Computed values

Within HSE, the (11-20) surface of Ta2NbCN2 in P3m1 (7.4 Å film) is found to have a work function of 4.4 eV.

Within LDA+U, a 2D form of triclinic NiV2F12 in P-1, #2 (1-layer-thick film) is found to have an ionization energy of 9.2 eV.

monoclinic ZnSb2 in P2_1/c, #14 was studied in vdW-DF2, where its theoretical smallest direct gap equals 0.260 eV.

monoclinic AgCd2GaSe4(010) in Cm, #8 (8.4 Å thick) was studied in PBEsol+D3(BJ), where its electron affinity equals 4.2 eV.

Within r²SCAN, orthorhombic La3InGe in Fmmm, #69 is found to have a density of 6.693 g/cm³, a mean distance to the nearest neighbour of 3.118 Å, a lattice constant a of 7.439 Å, a lattice constant b of 9.666 Å, a lattice constant c of 16.68 Å and a mean distance from Ge to its 8 nearest neighbours of 3.180 Å.

SrLa3MgIn3 in R3m was studied in mBEEF, where its density of states within about 0.4 eV of the Fermi level equals 0.671 states/eV per atom.

Within HSE06+D3(BJ), a 2D form of orthorhombic ordered SnSe1.5Te0.5 in Pmn2_1, #31 (1-layer-thick film) (remark: doubtful) is found to have an electron affinity of 5.1 eV.

Within r²SCANh, substitutional mercury on the gallium site (HgGa) (site 2 of 3) in monoclinic GaAlO3 in Cm, #8 (on 1 of 9 sublattice sites) is found to have a theoretical widest gap near the Fermi level of 2.396 eV, a theoretical gap between filled and empty levels of 1.294 eV, a net spin moment of the cell of 1 μB and a largest spin moment on one atom of 0.246 μB. Measurements on GaAlO3 (alloy, R-3c) find a band gap of 6.45 eV (film, XPS energy-loss onset).

Within MACE-MPA-0 (machine-learned potential), rhombohedral Mn3Fe2Co2 in R3m, #160 is found to have a lowest optical phonon at the zone centre (negative if imaginary) of 62.64 cm⁻¹.

hexagonal Mg3YZn3 in P6_3/m, #176 was studied in r²SCAN, where its volume equals 20 Å³ per atom.

monoclinic SnGeSi7C3 in Cm, #8 was studied in MS2 (remark: doubtful: it includes the strain energy of another functional's geometry), where its formation energy equals 0.4 eV per atom.

A neutral missing palladium atom (VPd) (11-fold site) in tetragonal MgPd5Ga in P4/mmm, #123 (supercell size: 28 atoms, reference: pure elements) was studied in r²SCAN, where its formation energy equals 1.2 eV.

Within r²SCAN, a neutral missing strontium atom (VSr) (site 2 of 2) in monoclinic Sr2LaInTe4 in P2/m, #10 (supercell size: 32 atoms, reference: pure elements) is found to have a formation energy of 4.1 eV.

A neutral silicon antisite on the lithium site (SiLi) in tetragonal lithium strontium orthosilicate in I-42m, #121 (supercell size: 32 atoms, reference: pure elements) was studied in r²SCAN, where its formation energy equals 5.6 eV.

Within GGA-PBEsol, orthorhombic Au4InSnSb2 in Fmmm, #69 is found to have a density of states within about 0.4 eV of the Fermi level of 0.431 states/eV per atom.

A neutral N interstitial in Sr3Cr2O8 in R-3m (26-atom cell) was studied in r²SCAN-L (remark: doubtful: differences from other cells or methods may come from unequal k-meshes, smearings or other settings), where its largest spin moment on one atom equals 0.746 μB.